First-principles data

Formula; Space group; Case; measured; Functional; Remark; Result
L12 Ni₃Ge; No. 221; -; -; revTPSS; -; ⟨vF⟩ 1.665 10⁵ m/s
Li₅PS₄Cl₂; No. 38; +0.75% uniaxial strain along [010]; -; r²SCAN; -; largest Li–ligand distance in the first coordination shell 2.703 angstrom
α-SnO; P4/nmm; -0.8% biaxial strain in the (001) plane; unstrained SnO (P4/nmm): band gap = 0.7 eV; rSCAN; -; computed Eg 0.00 eV
lutetium tantalate (LuTaO₄); No. 115; at 3 GPa; LuTaO4 (P2/c) at ambient pressure: volume = 11.92 Å³/atom (diffraction); PBEsol; doubtful; volume per atom 10.7 Å³/atom